Fe-Rh-Ni compound FeRhNi4 [No. 38] by MACE-MPA-0 (machine-learned potential) (remark: without LO-TO splitting) => top zone-centre optical mode 257 1/cm
1T-PdSe2 [No. 164], uniaxial strain ε = -1% along [0001] by DFT (LDA) (remark: without LO-TO splitting) => top zone-centre optical mode 232 1/cm [expt.: unstrained PdSe2 (orthorhombic puckered pentagonal layered, Pbca): highest zone-centre phonon 271.5 cm⁻¹ (300 K, Raman)]